Formula & Space group & System & expt. & Theory & Remark & Result \\
\hline
Cu16Cd7SnSi8Se24S8 & Cm & - & - & r2SCANh & - & calculated bandgap energy 1.6 eV \\
Mg1 Ni2 O4 & I41/amd & (001)-oriented surface & - & r²SCAN & - & r²SCAN ΔE_ads(F) 0.943 eV \\
Fe1 O6 Sb1 Sr2 & C2/m & - & - & HSE & - & calculated bandgap energy 3.5 eV \\
Mg2 N3 Nb1 & P21/c & - & - & r²SCAN & - & formation energy from the elements -1.2 eV per atom \\
TaPt4 & I4/m & (121) surface & - & RPBE & - & RPBE ΔE_ads(*H) -0.36 eV; RPBE ΔE_ads(*S) -1.758 eV; ΔE_H* − ΔE_S* (RPBE) 1.39 eV \\
CuIn2AsTe2 & I-4m2 & - & - & HSE & - & calculated minimum direct band gap 0.60 eV; calculated band gap with SOC 0.41 eV; density 5.78 g/cm³; decomposition energy (negative if stable) 3 meV per atom \\
YAg2Zn3 & P6/mmm & (30-31) surface & - & r²SCAN & perhaps lowered by a distortion & γ_surf 1.2 J m⁻² \\
In2TeSe & P-6m2 & - & - & r²SCAN & - & formation energy of the most stable exchange antisite pair 1.98 eV \\
CrNbSe5 & P21/m & scheme: MBD-FI, parts: layers & - & HSE06 without dispersion (on r2SCAN+rVV10's structures) & - & exfoliation energy E_exf at the HSE06 level with no vdW term 1.3 meV/Å^2 \\
1T-manganese diselenide & P-3m1 & - & MnSe2 (P-3m1): saturation moment per atom = 1.3 μB (monolayer, film, approximate, MBE-grown on GaSe-seeded GaAs) & r²SCAN & the magnetic order is undecided & net magnetic moment μ 1.0 μB/atom \\
Ag1 Al1 Cd2 O4 & I-42m & (100)-oriented surface & - & r²SCAN & - & γ_surf 1.1 J m⁻² \\
Cu2Nb8O21 & C2/m & interstitial Na & - & r2SCAN, against HSE06's band edges & - & position of the defect's donor level below E_CBM 0.27 eV; depth ΔE of the deepest defect level from the closer of Ec and Ev 0.27 eV \\
LuZnFeO4 & R3m & - & - & the RPA on formation and cohesion (on r2SCAN's orbitals) & from ferromagnetic bcc Fe and O2 molecules & compound formation energy from RPA total energies -2.42 eV per atom \\
titanium trisulfide (TiS3) & P21/m & - & volume = 18.12 Å³/atom (293 K, diffraction) & HSE06+D3 & - & cell volume per atom 17 Å³/atom \\
Mo2 Ru1 Te4 & P1 & - & - & r2SCAN+rVV10 & - & net magnetic moment μ 0.0 μB/atom \\
Sr4Bi3 & I-43d & - & - & r2SCAN+rVV10 & - & K0 33 GPa \\